{"formula": "Co3In2O2", "sg": "R-3m", "xc": "PBEsol", "magnetic moment per atom [μ_B/atom]": 0.09}
{"formula": "Mn2Co4GaPb", "sg": "R-3m", "xc": "PBEsol", "magnetic moment per atom [μ_B/atom]": 1.15}
{"formula": "Mn4AuZn3", "sg": "P4/mmm", "xc": "LAK", "magnetic moment per atom [μ_B/atom]": 1.93}
{"formula": "LaFeCrO4", "sg": "R3m", "xc": "PBE", "magnetic moment per atom [μ_B/atom]": 1.12}
{"formula": "Pb2NbTiO6", "sg": "P4/mmm", "xc": "HSE03", "remark": "doubtful: a missing or small moment may come from starting with too little spin, or none", "magnetic moment per atom [μ_B/atom]": 0.00}
{"formula": "OsCo", "sg": "Pm-3m", "case": "on the lattice of FeCo", "xc": "SCAN", "magnetic moment per atom [μ_B/atom]": 0.90}
{"formula": "TiCo2Al", "sg": "P4/mmm", "case": "-4.5% uniaxial strain along [001], other dimensions held", "xc": "RPBE", "magnetic moment per atom [μ_B/atom]": 0.23, "measured": "unstrained TiCo2Al (Fm-3m): saturation moment per atom = 0.177 μB (at 4.2 or 5 K)"}
{"formula": "IrVO3", "sg": "R3c", "xc": "PBE+rVV10L", "remark": "not the ground state", "magnetic moment per atom [μ_B/atom]": 0.00}
{"formula": "Cr2OSI2", "sg": "Pmm2", "xc": "TPSS", "magnetic moment per atom [μ_B/atom]": 1.00}
{"formula": "L10 CoPt", "sg": "P4/mmm", "case": "spins alternating (100) planes", "xc": "PBE", "magnetic moment per atom [μ_B/atom]": 0.00, "measured": "CoPt (P4/mmm): net moment = 1.2 μB/atom"}
{"formula": "Ni", "sg": "Im-3m", "xc": "r²SCAN+rVV10", "magnetic moment per atom [μ_B/atom]": 0.61, "measured": "Ni (bcc, Im-3m): saturation moment per atom = 0.52 μB (film under 3.5 nm thick on GaAs(001))"}
{"formula": "Co5Pd", "sg": "R32", "xc": "LDA", "magnetic moment per atom [μ_B/atom]": 1.42}
{"formula": "cubic perovskite KMnF3", "sg": "Pm-3m", "case": "+2% biaxial strain in the (001) plane", "xc": "BLYP", "magnetic moment per atom [μ_B/atom]": 0.00}
{"formula": "MnSbSe2I", "sg": "C2/m", "case": "+1.5% biaxial strain in the (001) plane", "xc": "PBE", "magnetic moment per atom [μ_B/atom]": 1.00}
{"formula": "BePr3PSe4", "sg": "P-43m", "case": "at 1 GPa", "xc": "PBEsol", "magnetic moment per atom [μ_B/atom]": 0.67}
{"formula": "EuSnN2", "sg": "P3m1", "case": "-1% biaxial strain in the (10-10) plane", "xc": "PBE", "magnetic moment per atom [μ_B/atom]": 1.65}